First-principles data

Sb4SeTe5 (space group P1), +2% biaxial strain in the (100) plane by r²SCAN+D3(BJ) -> longest distance from Sb to its first shell of neighbours 3.249 Å, strain normal to the (100) plane -0.932 %
cubic strontium titanium trioxide (space group Pm-3m, No. 221), biaxial ε_∥ = +1%, (110) plane by PBE -> density 4.909 g/cm³, mean distance to the nearest neighbour 2.137 Å, shortest distance from Sr to its first shell of neighbours 2.770 Å, longest distance from Sr to its first shell of neighbours 2.815 Å, strain normal to the (110) plane -0.606 %; vs measured: unstrained SrTiO3 (Pm-3m): density 5.13 g/cm³ (synthetic)
ordered Ge0.2Sn0.8S0.4Te0.6 (space group I4mm, No. 107), under 1.5 GPa pressure by WC -> computed band gap 0.00 eV
SnGe3C4 (space group R-3m) by PBE -> volume 13.8 Å³/atom
GaS (gallium monosulfide), 2D sheet by PBE+D3 -> electron affinity 3.84 eV
C16 NiZr2 (space group I4/mcm, No. 140), -4.5% strain along the [100] axis, no transverse cell relaxation by PBE -> mean distance to the nearest neighbour 2.664 Å, shortest distance from Zr to its first shell of neighbours 2.688 Å, longest distance from Zr to its first shell of neighbours 3.427 Å
hexagonal-diamond germanium, +0.8% uniaxial deformation along [11-20] by HSE06 -> computed smallest direct gap 0.181 eV
CsBiO3 (space group Pm-3m) by PW91 (remark: without LO-TO splitting) -> top optical phonon 363 cm-1
AsO8PSb2 (space group C2, No. 5) by r²SCAN (remark: doubtful: it includes the strain energy of another functional's geometry) -> energy of formation -1.68 eV/atom
AgNa3O2 (space group R-3m, No. 166) by AM05 -> volume 19.8 Å³/atom; vs measured: AgNa3O2 (Ibam): volume 14.68 Å³/atom (diffraction)
Au2CuSn3 (space group R-3c), at 3 GPa by PBEsol -> volume 20.6 Å³/atom
SnPbSSe (space group P3m1) by rev-vdW-DF2 -> volume 33.6 Å³/atom
rutile titanium(IV) oxide, under 6 GPa pressure by TASK (remark: doubtful) -> mean electron mass 0.90 m_e; vs measured: TiO2 (anatase, I41/amd) at ambient pressure: electron mass 1 m_e (single crystal)
Cd2SeTe (space group P3m1) by PBE -> density 5.429 g/cm³, mean distance to the nearest neighbour 2.734 Å, lattice constant a 4.532 Å, lattice constant c 7.419 Å, mean distance from the Cd site to its 4 nearest neighbours 2.780 Å
ordered Sn1.5Ge0.5SiN4 (space group Pm, No. 6), biaxial ε_∥ = +1%, (100) plane by LDA -> computed band gap 1.13 eV
CuNaNb2O6 (space group R3, No. 146) by MACE-MPA-0 (machine-learned potential) -> lowest optical phonon at the zone centre (negative if imaginary) 72.45 cm⁻¹
ordered Cd0.5Hg0.5Se (space group R3m, No. 160) by PBE -> lowest optical phonon at the zone centre (negative if imaginary) 27.71 cm⁻¹
ordered AgIn0.5Al0.5O2 (space group P-1, No. 2), atomic ordering with C2/m symmetry by PBE -> lattice constant a 3.107 Å, lattice constant b 5.477 Å, lattice constant c 6.495 Å, density 6.578 g/cm³, mean distance to the nearest neighbour 2.024 Å
Ge8Mo2NbW (space group Pmmm, No. 47) by PBEsol -> longest distance from Mo to its first shell of neighbours 2.772 Å
L12 NbRu3 (space group Pm-3m) by CHGNet 0.3.0 (machine-learned potential) (remark: without LO-TO splitting) -> top optical phonon 108 cm-1
argutite (germanium(IV) oxide) by r²SCAN+D3(BJ) (remark: doubtful: it includes the strain energy of another functional's geometry) -> energy of formation -1.87 eV/atom; vs measured: formation enthalpy -580 kJ/mol (α, tetragonal)
antiperovskite BInSc3 (space group Pm-3m, No. 221) by PET-OMat-S (machine-learned potential) -> volume 20.6 Å³/atom; vs measured: volume 18.96 Å³/atom (diffraction)
ordered ZnS0.6Se0.4 (space group R3m, No. 160), -1% uniaxial deformation along [1-100] by PBE -> mean transverse strain 0.284 %
ordered ZrSe0.5Te1.5 (space group P3m1, No. 156), biaxial ε_∥ = +1%, (0001) plane by r²SCAN+rVV10 -> volume 30.2 Å³/atom
NTaV (space group P3m1, No. 156) by revPBE -> density of states within about 0.2 eV of the Fermi level 0.510 states/eV per atom, mean Fermi velocity 4.445 10⁵ m/s
α-pentatantalum trisilicide (space group I4/mcm, No. 140), biaxial ε_∥ = +0.5%, (001) plane by SevenNet-l3i5 (machine-learned potential) -> energy relative to the unstrained cell 0.704 meV/atom, mean in-plane stress, positive in tension 1.407 GPa
ordered Ta0.5Nb0.5C (space group P-6m2, No. 187), +1.6% (0001) biaxial strain, out-of-plane dimension fixed by SevenNet-l3i5 (machine-learned potential) -> lowest optical phonon at the zone centre (negative if imaginary) 140.8 cm⁻¹
CuIrNi (space group Fmm2, No. 42) by LDA (remark: doubtful) -> net moment 0.22 μB/atom
BaSrTi2O6 (space group Imm2), +3.6% biaxial strain in the (010) plane, other dimensions held by PBE -> computed band gap 2.54 eV; vs measured: Ba0.5Sr0.5TiO3 (alloy, Pm-3m): optical gap 3.96 eV (film)
Co2MgO6Sn (space group Amm2, No. 38) by PBE+U -> energy of formation -1.66 eV/atom
zinc-blende GaAs (space group F-43m), -3% uniaxial strain along [111] by bond-order (force field) (remark: without LO-TO splitting) -> top optical phonon 311 cm-1; vs measured: unstrained GaAs (F-43m): highest zone-centre phonon 269 cm⁻¹ (far-infrared ellipsometry)
NaMgF3 (space group Pm-3m) by PBEsol -> bulk modulus 75 GPa; vs measured: NaMgF3 (orthorhombic perovskite, Pnma): bulk modulus 75.7 GPa (298 K, adiabatic, isotropic average)